Cd2SSe4Zn3 in R3m
functional: HSE06
theoretical E_g^dir: 1.838 eV

CoSnTe in P21/c
functional: HSE06
theoretical E_g^dir: 0.508 eV
median optical excitation energy: 2.421 eV

SnFBr in C2/m
functional: DD-PBE0
theoretical E_g^dir: 3.793 eV

Se2Te in C2
functional: mTASK
theoretical E_g^dir: 1.274 eV

GaInO3 in P2/m
functional: HSE06
theoretical E_g^dir: 2.308 eV
expt.: GaInO3 (β-Ga2O3 type, C2/m): band gap = 3.3 eV (approximate)

chalcopyrite copper aluminium disulphide in I-42d
functional: sX-LDA
theoretical E_g^dir: 3.261 eV
expt.: band gap = 3.35 eV

elemental chlorine in Pbca, external pressure of 2 GPa
functional: HSE06+D3
theoretical E_g^dir: 3.777 eV
hole effective mass (harmonic mean over directions): 2.644 m_e

CdIn2O6Si in R3, +4.5% strain along [0001], no Poisson relaxation
functional: evGW0@r2SCAN
theoretical E_g^dir: 2.614 eV